{"compound": "Rb3RhO4", "space_group": "I4/mmm, no. 139", "system": "with the lattice vectors of Cs3RhO4", "method": "HSE06", "theoretical VBM–CBM gap [eV]": 1.04}
{"compound": "Sr3RuFe2O9", "space_group": "P-3m1, no. 164", "system": "(11-20)-plane biaxial strain: +1%", "method": "HSE06", "theoretical VBM–CBM gap [eV]": 0.00}
{"compound": "Mn5Pt", "space_group": "P-62m, no. 189", "system": "with the lattice vectors of Mn5Ni", "method": "TPSS", "theoretical VBM–CBM gap [eV]": 0.00}
{"compound": "HfGeSi2O8", "space_group": "Pm, no. 6", "method": "DD-r2SCANH", "theoretical VBM–CBM gap [eV]": 4.77}
{"compound": "Hg7In", "space_group": "Fm-3m, no. 225", "method": "PBEsol", "theoretical VBM–CBM gap [eV]": 0.00}
{"compound": "Ge2ZnO3", "space_group": "P21/m, no. 11", "system": "with the lattice vectors of Sn2ZnO3", "method": "r2SCAN+rVV10", "theoretical VBM–CBM gap [eV]": 1.75}
{"compound": "HfMnC", "space_group": "P-62m, no. 189", "system": "(0001)-plane biaxial strain: -1.6%", "method": "OFR2", "theoretical VBM–CBM gap [eV]": 0.00}
{"compound": "ScFeC2", "space_group": "Amm2, no. 38", "system": "(001)-plane biaxial strain: +1.6%", "method": "HSE06", "theoretical VBM–CBM gap [eV]": 0.00}
{"compound": "CrPt5", "space_group": "Pm, no. 6", "system": "with the lattice vectors of CrAu5", "method": "HSEsol", "theoretical VBM–CBM gap [eV]": 0.00}
{"compound": "Ba2WO5", "space_group": "Pnma, no. 62", "system": "shear strain of +0.75% between the [001] and [100] directions", "method": "MS-B86bl", "theoretical VBM–CBM gap [eV]": 3.10, "experiment": "unstrained Ba2WO5 (Pnma): band gap 3.9 eV (powder, UV-vis diffuse reflectance)"}
{"compound": "Pb6CdSnSe8", "space_group": "P2/m, no. 10", "method": "GAM", "theoretical VBM–CBM gap [eV]": 0.28}
{"compound": "Sn3Ge6Si5", "space_group": "R3m", "method": "HSE06", "theoretical VBM–CBM gap [eV]": 0.27}
{"compound": "Mg4AuCu2Al", "space_group": "C2/m, no. 12", "system": "shear strain of +0.75% between the [100] and [010] directions", "method": "HSE06", "theoretical VBM–CBM gap [eV]": 0.00}
{"compound": "NaMg2InSe4", "space_group": "Ama2, no. 40", "method": "HSE06", "theoretical VBM–CBM gap [eV]": 2.05}
{"compound": "KRbCd2Ir2Cl12", "space_group": "C2, no. 5", "system": "-1% uniaxial strain parallel to [100]", "method": "WC", "theoretical VBM–CBM gap [eV]": 2.13}
{"compound": "MoSe2 (molybdenum diselenide)", "space_group": "P-6m2, no. 187", "method": "r2SCAN+rVV10", "theoretical VBM–CBM gap [eV]": 1.06, "experiment": "MoSe2 (2H, P63/mmc): band gap 1.1 eV (bulk, indirect)"}